DFT results

Crystal & Space group & System & Functional & Remark & Result & experimental value \\
\hline
NaBC & P6$_{3}$/mmc & - & LDA & doubtful: it includes the strain energy of another functional's geometry & formation enthalpy -0.10 eV atom⁻¹ & - \\
SrInSn & P6$_{3}$mc & in the unit cell of SrHgSn & HSE & - & calculated band gap 0.00 eV & - \\
Sc3InYN5 & Imm2 & - & HSE & - & calculated smallest valence-to-conduction band gap at the same k-point 1.775 eV & - \\
GaAl2BP4 & P3m1 & +1.5% biaxial strain in the (0001) plane & GFN1-xTB (tight binding) & - & mean atomic volume 19.8 Å³ per atom & - \\
Hf$_{2}$PtSe$_{2}$S$_{2}$Te$_{2}$ & Cm & - & B1WC & - & calculated band gap 0.73 eV & - \\
Ni$_{8}$SnGe & C2/m & - & GGA-PBEsol & - & mean atomic volume 12.6 Å³ per atom & - \\
pseudocubic Si$_{3}$P$_{4}$ & P$\bar{4}$3m & - & PET-OMAD-S (machine-learned potential) & - & bulk modulus B 72 GPa & - \\
Cs$_{3}$RbTe$_{2}$ & P$\bar{4}$m2 & (001)-plane biaxial strain: -0.75% & vdW-DF3-opt1 & - & mean atomic volume 54.1 Å³ per atom & - \\
CaSWO$_{6}$ & P3 & - & SevenNet-0 (machine-learned potential) & - & bulk modulus B 46 GPa & - \\
NaScSSe & P3m1 & - & HSE & - & calculated band gap 2.76 eV & - \\
Nb$_{2}$RuMo & Pmmm & - & r²SCAN & - & density 9.826 g/cc; mean nearest-neighbor separation 2.724 Å; unit-cell edge length a 3.182 Å; cell length b 4.422 Å; lattice parameter c 4.598 Å; average distance from the Ru site to its 8 nearest neighbors 2.760 Å & - \\
CaCd$_{2}$Ag$_{2}$ & I4/mmm & - & GGA-PBEsol & - & formation enthalpy -0.15 eV atom⁻¹ & - \\
CaMgAu$_{2}$Ga & I$\bar{4}$m2 & - & PBEsol+D3 & - & formation enthalpy -0.65 eV atom⁻¹ & - \\
Cd$_{2}$GeSiSb$_{4}$ & I$\bar{4}$ & - & HSE & - & calculated band gap 0.47 eV & - \\
TlAlPAs & Cc & - & r²SCAN & - & formation enthalpy -0.28 eV atom⁻¹ & - \\
BaMoO4 & P21/m & - & r²SCAN & - & calculated smallest valence-to-conduction band gap at the same k-point 4.468 eV & BaMoO4 (scheelite, I41/a): optical gap = 4.3 eV (powder, solid-state synthesis at 900 C, crystallite size 154 nm, UV-Vis absorption) \\
HfH2SeS & C2/m & - & TASK & doubtful & hole eff. mass (directional harmonic avg.) 0.360 m0 & - \\
BaLaPd2As2 & P-3m1 & - & GGA-PBEsol & - & wavenumber of the lowest-lying optical phonon at the Brillouin zone centre (negative if imaginary) 66.59 cm^-1; basal-plane ρ$_{e}$-ph at 300 K 17.56 μΩ·cm; c-axis ρ$_{e}$-ph at 300 K 735.0 μΩ·cm; electron-phonon mass enhancement parameter λ 0.262; electron MFP at 300 K 11.25 nm & - \\
strontium hafnate & R$\bar{3}$ & - & GGA-PBEsol & - & mean atomic volume 14.6 Å³ per atom & - \\
YSi$_{2}$TaS$_{8}$ & I$\bar{4}$m2 & - & r²SCAN & - & calculated band gap 1.14 eV & - \\
MnCu$_{2}$Ga & Fm$\bar{3}$m & - & HSE & - & mean density of states in a window of roughly ±0.2 eV centred on E$_{F}$ 0.253 states/eV per atom; degree of spin polarisation around E$_{F}$ -14.64 %; G$_{VRH}$ 36.94 GPa; Young's modulus (Voigt–Reuss–Hill average) 99.19 GPa; C$_{11}$ 116.3 GPa; C$_{12}$ 99.23 GPa & - \\
BaSrPtZn & R3m & - & HSE & doubtful & average Fermi velocity 4.016 10⁵ m/s & - \\
SrAgBi & P63mc & - & WC & - & mean atomic volume 28.3 Å³ per atom & SrAgBi (P63/mmc): volume = 29.10 Å³/atom (diffraction) \\
Cs2ZnF4 & I4/mmm & - & GGA-PBEsol & without LO-TO splitting & highest phonon wavenumber at q = 0 (without LO–TO splitting) 378 cm^-1 & - \\